Calculated properties

C16H12N2NiO5 (P-1, triclinic) / r²SCAN+rVV10 / shear modulus 6.2 GPa / Young's modulus 16.3 GPa / Poisson ratio 0.31 / density 1.70 g/cm³ / hydrostatic bulk modulus 11.9 GPa / universal anisotropy index 4.5
NbMoPt4 (Pmmm, orthorhombic) / r2SCAN / shear modulus 132 GPa / Young's modulus 343 GPa / Poisson ratio 0.30 / density 17.3 g/cm³ / hydrostatic bulk modulus 279 GPa / universal anisotropy index 0.54
SrMg9Ga2 (I41/amd, tetragonal) / r2SCAN / shear modulus 22.5 GPa / Young's modulus 56.7 GPa / Poisson ratio 0.26 / density 2.65 g/cm³ / hydrostatic bulk modulus 39.6 GPa / universal anisotropy index 0.07
ScAuGe (F-43m, cubic) / r2SCAN / shear modulus 45.8 GPa / Young's modulus 120 GPa / Poisson ratio 0.31 / density 8.62 g/cm³ / hydrostatic bulk modulus 108 GPa / universal anisotropy index 0.74
CsHg5Cl11 (C2/m, monoclinic) / r²SCAN+rVV10 / shear modulus 8.1 GPa / Young's modulus 20.8 GPa / Poisson ratio 0.28 / density 5.38 g/cm³ / hydrostatic bulk modulus 15.8 GPa / universal anisotropy index 0.45
Ba2BeP2 (Ibam, orthorhombic) / r²SCAN+rVV10 / shear modulus 23.6 GPa / Young's modulus 60.1 GPa / Poisson ratio 0.27 / density 4.34 g/cm³ / hydrostatic bulk modulus 44.3 GPa / universal anisotropy index 0.84
SiS2-type beryllium iodide / r²SCAN+rVV10 / shear modulus 6.4 GPa / Young's modulus 16.0 GPa / Poisson ratio 0.24 / density 4.28 g/cm³ / hydrostatic bulk modulus 9.8 GPa / universal anisotropy index 1.9; vs expt.: density = 4.325 g/cm³ (orthorhombic, 298 K)
K2MgSnSe4 (I-42m, tetragonal) / r²SCAN+rVV10 / shear modulus 16.6 GPa / Young's modulus 41.2 GPa / Poisson ratio 0.24 / density 4.05 g/cm³ / hydrostatic bulk modulus 25.8 GPa / universal anisotropy index 0.55
NiGa2MoO6 (C2/c, monoclinic) / r²SCAN+U / shear modulus 64.4 GPa / Young's modulus 173 GPa / Poisson ratio 0.34 / density 5.77 g/cm³ / hydrostatic bulk modulus 179 GPa / universal anisotropy index 0.32
C3H10N9NaO5 (Pc) / r²SCAN+rVV10 / shear modulus 11.2 GPa / Young's modulus 29.5 GPa / Poisson ratio 0.32 / density 1.79 g/cm³ / hydrostatic bulk modulus 22.9 GPa / universal anisotropy index 2.7
Bi2TeSe2 (R3m, rhombohedral) / r²SCAN+rVV10 / shear modulus 19.7 GPa / Young's modulus 49.2 GPa / Poisson ratio 0.25 / density 7.55 g/cm³ / hydrostatic bulk modulus 29.4 GPa / universal anisotropy index 1.6; vs expt.: Bi2TeSe2 (tetradymite structure, R-3m): density = 7.94 g/cm³ (from X-ray cell)
NiSc2B4O10 (P21/c, monoclinic) / r²SCAN+U / shear modulus 135 GPa / Young's modulus 333 GPa / Poisson ratio 0.24 / density 4.14 g/cm³ / hydrostatic bulk modulus 209 GPa / universal anisotropy index 0.13
La4RuZn2 (C2/m) / r2SCAN / shear modulus 10.7 GPa / Young's modulus 29.6 GPa / Poisson ratio 0.38 / density 6.68 g/cm³ / hydrostatic bulk modulus 38.3 GPa / universal anisotropy index 1.8
Pd8SiSb2 (C2/m, monoclinic) / r2SCAN / shear modulus 26.3 GPa / Young's modulus 74.7 GPa / Poisson ratio 0.42 / density 10.5 g/cm³ / hydrostatic bulk modulus 151 GPa / universal anisotropy index 2.2
ScHfPt6 (P4/mmm, tetragonal) / r2SCAN / shear modulus 106 GPa / Young's modulus 276 GPa / Poisson ratio 0.30 / density 18.2 g/cm³ / hydrostatic bulk modulus 234 GPa / universal anisotropy index 0.34
LiBaCrF6 (P21/c, monoclinic) / r²SCAN+U / shear modulus 21.2 GPa / Young's modulus 54.3 GPa / Poisson ratio 0.28 / density 4.28 g/cm³ / hydrostatic bulk modulus 33.3 GPa / universal anisotropy index 1.8
ordered LaIn0.5Ga2Al1.5 (P-4m2, tetragonal) / r2SCAN / shear modulus 25.4 GPa / Young's modulus 67.9 GPa / Poisson ratio 0.34 / density 5.81 g/cm³ / hydrostatic bulk modulus 67.8 GPa / universal anisotropy index 1.6
La3Au2Ge2 (C2/m, monoclinic) / r2SCAN / shear modulus 25.0 GPa / Young's modulus 67.0 GPa / Poisson ratio 0.34 / density 8.58 g/cm³ / hydrostatic bulk modulus 67.0 GPa / universal anisotropy index 0.82
SrAu3Ga4 (P4/mmm, tetragonal) / r2SCAN / shear modulus 21.8 GPa / Young's modulus 59.9 GPa / Poisson ratio 0.37 / density 9.62 g/cm³ / hydrostatic bulk modulus 78.6 GPa / universal anisotropy index 0.72
CuInSe2 (P3m1) / r²SCAN+rVV10 / shear modulus 18.2 GPa / Young's modulus 49.7 GPa / Poisson ratio 0.36 / density 5.76 g/cm³ / hydrostatic bulk modulus 60.2 GPa / universal anisotropy index 0.92; vs expt.: CuInSe2 (I-42d): shear modulus = 21.81 GPa (polycrystal, 295 K, from pulse-echo speeds of sound), Poisson's ratio = 0.35 (polycrystal, 295 K, from pulse-echo speeds of sound), bulk modulus = 75 GPa; CuInSe2 (chalcopyrite, I-42d): Young's modulus = 68.8 GPa (ultrasound), density = 5.77 g/cm³
LaZrIr (P4/nmm, tetragonal) / r2SCAN / shear modulus 20.2 GPa / Young's modulus 56.7 GPa / Poisson ratio 0.40 / density 9.40 g/cm³ / hydrostatic bulk modulus 98.4 GPa / universal anisotropy index 2.1
Sc2MgIr3 (Cmmm, orthorhombic) / r2SCAN / shear modulus 83.2 GPa / Young's modulus 215 GPa / Poisson ratio 0.29 / density 12 g/cm³ / hydrostatic bulk modulus 172 GPa / universal anisotropy index 0.07
Cu3TaTe2S2 (Cmm2, orthorhombic) / r2SCAN / shear modulus 25.5 GPa / Young's modulus 62.9 GPa / Poisson ratio 0.23 / density 6.09 g/cm³ / hydrostatic bulk modulus 38.7 GPa / universal anisotropy index 0.27
TmFe2Si2 (I4/mmm, tetragonal) / r2SCAN / shear modulus 71.4 GPa / Young's modulus 182 GPa / Poisson ratio 0.27 / density 7.37 g/cm³ / hydrostatic bulk modulus 134 GPa / universal anisotropy index 0.69